Ga2AlN2P (Cm) was studied in MACE-MPA-0 (machine-learned potential), where its bulk modulus equals 106 GPa.

Within GGA-PBE, Pt3S2Se4 (C2/m, #12) (remark: doubtful) is found to have a density of states within about 0.2 eV of the Fermi level of 0.153 states/eV per atom.

Within r²SCAN, a (11-20)-oriented CaIn2 surface (P63/mmc, #194) (9.7 Å thick) (remark: doubtful: it includes the strain energy of another functional's geometry) is found to have a surface energy of 0.86 J/m².

The (11-20) surface of Al3NPAs (P3m1) (7.3 Å film) was studied in WC, where its ionization potential equals 5.30 eV.

Within GGA-PBEsol, a (0001)-oriented rhombohedral bismuth surface (R-3m, #166) (3.9 Å thick) is found to have a mean distance to the nearest neighbour of 3.074 Å, a distance between the film's outermost nuclei of 1.618 Å and a shortest distance between two atoms of 3.074 Å.

Within GGA-PBE, a (0001) film of In2O3 (about 10 Å thick, with Sc for the outermost In) is found to have a mean distance to the nearest neighbour of 2.094 Å, a height between the outermost atoms of 7.374 Å and a distance from a replaced site to the nearest atom of the rest of the film of 2.024 Å.

a (111)-oriented RhAl3 surface (Pm-3m, #221) (4.4 Å thick) was studied in GGA-PBEsol, where its surface energy equals 1.03 J/m².

Neutral Nb_Ta in TaNbN (P31m, #157) (27-atom supercell, referenced to the pure elements) was studied in PET-MAD-S 1.6 (machine-learned potential), where its defect formation energy equals 0.01 eV.

Within r²SCAN, In2Al5Ga3Sb10 (Pm, #6) (remark: doubtful: it includes the strain energy of another functional's geometry) is found to have an energy of formation of -0.23 eV per atom.

a (11-20)-oriented Ca2SbCl surface (P3m1, #156) (4.6 Å thick) was studied in HSE06@PBE, where its ionization potential equals 4.48 eV.

The (11-20) surface of In2Ga3PAs4 (R3m) (8.2 Å film) was studied in GGA-PBEsol, where its theoretical smallest direct gap equals 1.162 eV.

O_N in cubic aluminum nitride (F-43m, #216) (1 out of 27) was studied in GGA-PBEsol (remark: doubtful), where its net spin moment of the cell equals 0.329 μB and its largest spin moment on one atom equals 0.002 μB.

The (0001) surface of alpha-quartz SiO2 (P3221) (9.1 Å film) was studied in r²SCAN, where its theoretical smallest direct gap equals 4.363 eV. When bulk SiO2 (P42/mnm) is measured, the optical gap is 8.75 eV (single crystal, 290 K, optical absorption threshold).

Within EAM (force field), Mo3WPt6Au6 (I4mm) is found to have a volume of 16.5 Å³ per atom.

The (110) surface of YPbPSe (P4/mmm) (11.8 Å film) was studied in PET-OMAD-S (machine-learned potential), where its surface energy equals 0.39 J/m².

Within PBE0@PBE, N_O in aluminum oxychloride (Pmmn, #59) (1 out of 8) is found to have a theoretical widest gap near the Fermi level of 4.747 eV, a theoretical gap between filled and empty levels of 3.156 eV, a net spin moment of the cell of 1 μB and a largest spin moment on one atom of 0.242 μB.